{"formula": "MgO", "case": "ε_biax = +2% in the (111) plane", "xc": "HSE06@PBE", "computed minimum direct band gap [eV]": 6.046, "experimental value": "unstrained MgO (Fm-3m): band gap 7.8 eV (direct)"}
{"formula": "cubic LiI", "case": "at 0.5 GPa", "xc": "PBE0@PBE", "computed minimum direct band gap [eV]": 6.070, "experimental value": "LiI (rock salt, Fm-3m) at ambient pressure: band gap 6.1 eV (mostly low-temperature values)"}
{"formula": "half-Heusler ZnLiAs", "xc": "AM05", "computed minimum direct band gap [eV]": 0.681, "experimental value": "band gap 1.51 eV"}
{"formula": "orthorhombic SiS2", "sg": "Ibam, no. 72", "case": "ε_biax = -2.4% in the (100) plane", "xc": "HSE06@PBE", "computed minimum direct band gap [eV]": 4.013}
{"formula": "rock-salt CaTe", "case": "at 6 GPa", "xc": "DFT-LDA", "computed minimum direct band gap [eV]": 2.249}
{"formula": "zinc-blende BP", "sg": "F-43m", "case": "-3% biaxial strain in the (111) plane", "xc": "PBE0", "computed minimum direct band gap [eV]": 4.553, "experimental value": "BP (F-43m): smallest direct gap 4.25 eV (film, photo- and electroreflectance)"}
{"formula": "rock-salt RbBr", "sg": "Fm-3m", "xc": "PBE+SOC", "computed minimum direct band gap [eV]": 4.211, "experimental value": "optical gap 6.6 eV (lowest absorption peak)"}
{"formula": "double perovskite WMgBa2O6", "sg": "Fm-3m, no. 225", "case": "at 10 GPa", "xc": "HSE06@PBE", "computed minimum direct band gap [eV]": 4.854}
{"formula": "gamma-Mg2SiO4", "case": "+1.6% biaxial strain in (001), no Poisson relaxation", "xc": "r2SCAN meta-GGA", "computed minimum direct band gap [eV]": 5.520, "experimental value": "unstrained Mg2SiO4 (forsterite, olivine, Pnma): band gap 8.8 eV (approximate)"}
{"formula": "tetragonal ordered AlAs0.5Sb0.5", "sg": "P-4m2, no. 115", "case": "+1.5% biaxial strain in (001), no Poisson relaxation", "xc": "DFT-LDA", "computed minimum direct band gap [eV]": 0.590}
{"formula": "AlBNAs", "sg": "R3m", "xc": "HSE06@PBE", "computed minimum direct band gap [eV]": 1.390}
{"formula": "trigonal Hf2N2S", "sg": "P-3m1, no. 164", "case": "at 3 GPa", "xc": "HSE06@PBE", "computed minimum direct band gap [eV]": 3.072}
{"formula": "wurtzite BeO", "sg": "P63mc, no. 186", "case": "at 12 GPa", "xc": "TASK", "computed minimum direct band gap [eV]": 10.43, "experimental value": "BeO (wurtzite, P63mc) at ambient pressure: band gap 10.6 eV"}
{"formula": "anatase (TiO2)", "xc": "HSEsol", "computed minimum direct band gap [eV]": 3.860, "experimental value": "smallest direct gap 3.5 eV (anatase)"}
{"formula": "LiAlSi", "sg": "F-43m", "case": "at 7.5 GPa", "xc": "HSE06 hybrid DFT", "computed minimum direct band gap [eV]": 2.345}
{"formula": "half-Heusler SnAuSc", "sg": "F-43m, no. 216", "xc": "rSCAN", "computed minimum direct band gap [eV]": 1.403}
{"formula": "tetragonal AlGa2P2Sb", "sg": "I-4m2, no. 119", "xc": "HSE06@PBE", "computed minimum direct band gap [eV]": 1.249}
{"formula": "KCl", "case": "at 4 GPa", "xc": "GW (G₀W₀@PBE)", "computed minimum direct band gap [eV]": 8.542, "experimental value": "KCl (Fm-3m) at ambient pressure: band gap 8.7 eV (single crystal, direct)"}
{"formula": "tetragonal ZrO2", "xc": "DFT-LDA", "computed minimum direct band gap [eV]": 4.063, "experimental value": "ZrO2 (tetragonal, P42/nmc): smallest direct gap 5.87 eV (film, nanostructure, 5 nm layers in Al2O3 nanolaminate, Al2O3 absorption subtracted, optical transmission and reflection)"}
{"formula": "zinc-blende BeSe", "sg": "F-43m", "xc": "HSE06@PBE", "computed minimum direct band gap [eV]": 5.449, "experimental value": "smallest direct gap 5.5 eV (zincblende, direct gap at zone centre)"}
{"formula": "cubic AuRb3O", "sg": "Pm-3m, no. 221", "case": "using the K3AuO cell parameters", "xc": "r2SCAN meta-GGA", "remark": "doubtful: the gap is so narrow that the bands may be crossed or inverted", "computed minimum direct band gap [eV]": 0.145}
{"formula": "tetragonal Zn2MgO3", "sg": "I4/mmm, no. 139", "case": "-2.25% [001] uniaxial strain", "xc": "DFT (PBEsol)", "computed minimum direct band gap [eV]": 2.801, "experimental value": "Zn2MgO3 (alloy, P63mc): band gap 3.99 eV (film, optical transmission)"}
{"formula": "rhombohedral ordered Mg0.5Zn0.5O", "sg": "R-3m, no. 166", "case": "ε_biax = +1.5% in the (11-20) plane", "xc": "PBE0@PBE", "computed minimum direct band gap [eV]": 5.302, "experimental value": "Mg0.5Zn0.5O (alloy, P63mc): band gap 4.5 eV (film)"}
{"formula": "2H-SnS2", "sg": "P-3m1", "case": "+1.6% biaxial strain in the (0001) plane, other dimensions held", "xc": "GW (G₀W₀@PBE)", "computed minimum direct band gap [eV]": 2.103, "experimental value": "unstrained SnS2 (CdI2 type (C6), P-3m1): smallest direct gap 2.88 eV (direct transition, optical absorption)"}
{"formula": "rhombohedral KN3", "sg": "R-3m, no. 166", "xc": "rVV10", "computed minimum direct band gap [eV]": 4.121}
{"formula": "antifluorite Mg2Si", "case": "+1.6% [111] uniaxial strain", "xc": "DFT (PBEsol)", "remark": "doubtful: the gap is so narrow that the bands may be crossed or inverted", "computed minimum direct band gap [eV]": 1.749, "experimental value": "unstrained Mg2Si (antifluorite, Fm-3m): smallest direct gap 2.27 eV (E0 transition at k = 0, tentative assignment, electroreflectance)"}
{"formula": "ZnTe", "case": "ε_biax = -1.5% in the (001) plane", "xc": "DFT-LDA", "computed minimum direct band gap [eV]": 1.116, "experimental value": "unstrained ZnTe (cubic, F-43m): band gap 2.2 eV (298 K)"}
{"formula": "zinc-blende ZnS", "sg": "F-43m", "xc": "GW (G₀W₀@PBE)", "computed minimum direct band gap [eV]": 3.403, "experimental value": "band gap 3.6 eV (β, 0 K)"}
{"formula": "zinc-blende AlP", "xc": "PBEsol+D3(BJ)", "computed minimum direct band gap [eV]": 3.184, "experimental value": "smallest direct gap 3.62 eV"}
{"formula": "trigonal Mg2CaSb2", "sg": "P-3m1, no. 164", "case": "-1.5% biaxial strain in (0001), no Poisson relaxation", "xc": "PBE0@PBE", "computed minimum direct band gap [eV]": 2.886}
{"formula": "tetragonal ordered Sn0.25Si0.75", "sg": "P-4m2, no. 115", "case": "uniaxial [100] strain of -2.4%, laterally clamped", "xc": "PW91", "remark": "doubtful: the gap is so narrow that the bands may be crossed or inverted", "computed minimum direct band gap [eV]": 0.261}
{"formula": "cubic BaF2", "sg": "Fm-3m, no. 225", "case": "uniaxial [110] strain of +3%, laterally clamped", "xc": "DFT (PBEsol)", "computed minimum direct band gap [eV]": 6.670, "experimental value": "unstrained BaF2 (fluorite, Fm-3m): smallest direct gap 11.0 eV (single crystal, Γ15-Γ1 interband transition, above exciton peak, reflection spectra)"}